DFT results

## Pb₅CdSe₃Te₃ (P3m1)
PBEsol0 results
remark: without LO-TO splitting
maximum zone-center phonon frequency (no LO-TO splitting): 149 cm^-1

## In2GaAl2N5 (R3m)
r²SCAN results
remark: without LO-TO splitting
maximum zone-center phonon frequency (no LO-TO splitting): 809 cm^-1

## Li₃PTeSe₃ (Cm)
GGA-PBEsol results
remark: without LO-TO splitting
maximum zone-center phonon frequency (no LO-TO splitting): 423 cm^-1

## Ag2CdGeS2Te2 (Fmm2)
GGA-PBEsol results
remark: without LO-TO splitting
maximum zone-center phonon frequency (no LO-TO splitting): 313 cm^-1

## Cs2AlH5 (P4/mmm)
PET-MAD-S 1.6 (machine-learned potential) results
remark: without LO-TO splitting
maximum zone-center phonon frequency (no LO-TO splitting): 1461 cm^-1

## CrFeCoPb (F-43m)
GGA-PBEsol results
remark: without LO-TO splitting
maximum zone-center phonon frequency (no LO-TO splitting): 220 cm^-1

## 1T-TiS₂, [1-100]–[11-20] shear strain: +3.6%
HSE06+D3(BJ) results
remark: without LO-TO splitting
maximum zone-center phonon frequency (no LO-TO splitting): 415 cm^-1

## Mg2CdZnS4 (R3m)
HSE results
remark: without LO-TO splitting
maximum zone-center phonon frequency (no LO-TO splitting): 403 cm^-1

## MnNi₅ (Cmmm)
HISS results
remark: doubtful; without LO-TO splitting
maximum zone-center phonon frequency (no LO-TO splitting): 268 cm^-1

## Cu₄Ni₂Sn₃Sb₃ (R32), biaxial ε_∥ = +3%, (11-20) plane
PET-OMat-S (machine-learned potential) results
remark: without LO-TO splitting
maximum zone-center phonon frequency (no LO-TO splitting): 202 cm^-1

## zinc-blende BeS (F-43m)
GGA-PBEsol results
remark: without LO-TO splitting
maximum zone-center phonon frequency (no LO-TO splitting): 575 cm^-1

## SnTi₂CGe₂ (I-4m2)
GGA-PBEsol results
remark: without LO-TO splitting
maximum zone-center phonon frequency (no LO-TO splitting): 622 cm^-1

## Ag₃NbSe₃Te (R3m)
r²SCAN results
remark: without LO-TO splitting
maximum zone-center phonon frequency (no LO-TO splitting): 285 cm^-1

## Nb₄Pd (C2/m)
MACE-MPA-0 (machine-learned potential) results
remark: without LO-TO splitting
maximum zone-center phonon frequency (no LO-TO splitting): 200 cm^-1

## Ba₂ZnH₆ (P-3m1)
GGA-PBEsol results
remark: without LO-TO splitting
maximum zone-center phonon frequency (no LO-TO splitting): 1200 cm^-1

## Ta4CoSi (I422)
MACE-MPA-0 (machine-learned potential) results
remark: without LO-TO splitting
maximum zone-center phonon frequency (no LO-TO splitting): 375 cm^-1

## LiThNSe (R-3m)
GGA-PBEsol results
remark: without LO-TO splitting
maximum zone-center phonon frequency (no LO-TO splitting): 557 cm^-1

## ZrS₃ (P2₁/m), under uniaxial strain of +2.25% in the [100] direction, other dimensions fixed
r2SCAN+D3(BJ) results
remark: without LO-TO splitting
maximum zone-center phonon frequency (no LO-TO splitting): 544 cm^-1
experiment: unstrained ZrS3 (P21/m): highest zone-centre phonon = 527 cm⁻¹ (298 K, Ag mode, Raman)

## K₂TlPO₄ (I-42m)
r²SCAN results
remark: without LO-TO splitting
maximum zone-center phonon frequency (no LO-TO splitting): 975 cm^-1

## MgInBr2Cl (P4/mmm), +3% uniaxial strain along [110], other dimensions held
r²SCAN results
remark: without LO-TO splitting
maximum zone-center phonon frequency (no LO-TO splitting): 319 cm^-1

## ordered CuIn₀.₅Ga₀.₅SeTe (C2), biaxial ε_∥ = +3%, (001) plane
r²SCAN results
remark: without LO-TO splitting
maximum zone-center phonon frequency (no LO-TO splitting): 201 cm^-1

## rock-salt MgO, [001]–[110] shear strain: +4.5%
r2SCAN+D3(BJ) results
remark: without LO-TO splitting
maximum zone-center phonon frequency (no LO-TO splitting): 414 cm^-1
experiment: unstrained MgO (rocksalt, Fm-3m): highest zone-centre phonon = 396.5 cm⁻¹ (single crystal, 295 K, infrared reflectance)

## wurtzite SiGe (P63mc), at 1 GPa
GGA-PBEsol results
remark: without LO-TO splitting
maximum zone-center phonon frequency (no LO-TO splitting): 409 cm^-1
experiment: Si0.5Ge0.5 (diamond-type random alloy, Fd-3m): highest zone-centre phonon = 490 cm⁻¹ (film, 300 K, Raman scattering)

## WCo₃Al₂ (P4/mmm), biaxial ε_∥ = +1.5%, (001) plane
EAM (force field) results
remark: doubtful: it relaxed to a cell whose proportions differ from the given one's by over 8%; without LO-TO splitting
maximum zone-center phonon frequency (no LO-TO splitting): 292 cm^-1